Computed values

Ba4Ir2Pt2C3N [Fmmm, no. 69] by DFT (r2SCAN) -> volume 21.8 Å³ per atom
Cs2Ac2SeS3 [Pm, no. 6], uniaxial strain ε = +1.6% along [100] by DFT-PBEsol (remark: without LO-TO splitting) -> highest zone-center phonon frequency 227 cm⁻¹
SrAg2Ge2 [I4/mmm] by DFT-PBEsol -> resistivity times mean free path, ρλ (along c) 10.73 10⁻¹⁶ Ω m²
Te3SeO8 [C2, no. 5] by HSEsol -> volume 14.2 Å³ per atom [measured: Te3SeO8 (P-1): volume = 14.64 Å³/atom (diffraction)]
Ag2HfI6 [R-3] by vdW-DF (remark: doubtful) -> mean electron effective mass 0.91 electron masses
CdI2-type SnSe2 by rVV10 -> lowest optical phonon at the zone centre (negative if imaginary) 117.9 cm⁻¹, mean lattice thermal conductivity at 300 K 3.840 W/(m K), lattice thermal conductivity across the c axis at 300 K 5.238 W/(m K), mean lattice thermal conductivity at 300 K with a single isotope of each element 3.889 W/(m K) [measured: thermal conductivity = 6.9 W/(m K) (single crystal, in the basal plane, 300 K, laser flash)]
Cu2Ga4As2Se3S [C2, no. 5] by hybrid DFT (HSE06) -> theoretical band gap 0.95 eV
Ru2Cu3 [I4/mmm] by SevenNet-l3i5 (machine-learned potential) (remark: without LO-TO splitting) -> highest zone-center phonon frequency 227 cm⁻¹
LaYZn2In2 [P-3m1, no. 164] by DFT-PBEsol -> theoretical band gap 0.00 eV
In3AlPAs3 [R3m, no. 160] by hybrid DFT (HSE06) -> volume 26.3 Å³ per atom
La4Te2Se2HF3 [Cm, no. 8] by DFT (r2SCAN) -> highest zone-centre vibration of the computed cell 918.6 cm⁻¹, energy of mixing from La2TeSeH2 and La2TeSeF2 in the P-6m2 structure 2.360 meV/atom
CdZnSe2 [R3m, no. 160], (0001) in-plane biaxial strain of +1% by vdW-DF2 -> energy relative to the unstrained cell 1.397 meV/atom, mean in-plane stress, positive in tension 0.775 GPa
Cs2RbIr3S6 [Cm, no. 8] by TM (remark: doubtful) -> mean electron effective mass 0.48 electron masses
Rh4Bi4Se3S [R3, no. 146], +1.6% strain along [11-20], no Poisson relaxation by rSCAN -> theoretical band gap 0.33 eV
Cu3AsSe4 [P-43m, no. 215], under 0.5 GPa by DFT (r2SCAN) -> lowest optical phonon at the zone centre (negative if imaginary) 61.92 cm⁻¹
NbS2F2 [P-1, no. 2] by SevenNet-l3i5+D3(BJ) (machine-learned potential) (remark: without LO-TO splitting) -> highest zone-center phonon frequency 517 cm⁻¹
LiInAs [P-3m1, no. 164] by PBEsol+D3(BJ) -> formation energy -0.39 eV per atom
Cd3ZnSe4 [I-42m, no. 121] by DFT (LDA) -> lowest optical phonon at the zone centre (negative if imaginary) 45.26 cm⁻¹
Nb2Mn3Sn [R-3m, no. 166], in the unit cell of Nb2Mn3Ge by DFT (r2SCAN) (remark: without LO-TO splitting) -> highest zone-center phonon frequency 445 cm⁻¹
W2VSi2Ge [Cmmm, no. 65] by optPBE-vdW -> theoretical band gap 0.00 eV
MgZn2Cl6 [C2/m, no. 12] by TASK (remark: doubtful) -> hole mass (harmonic mean over directions) 1.637 m_e
Zn2SeSF2 [P1, no. 1] by DFT (r2SCAN) -> volume 20.3 Å³ per atom
Ba2GaNbO6 [Fm-3m], -3% biaxial strain in the (111) plane by r²SCAN+D3(BJ)-ATM (remark: without LO-TO splitting) -> highest zone-center phonon frequency 824 cm⁻¹
Pd2PtAl [P4/mmm, no. 123] by DFT (LDA) -> density of states within about 0.2 eV of the Fermi level 0.466 states/eV per atom, mean Fermi velocity 6.762 10⁵ m/s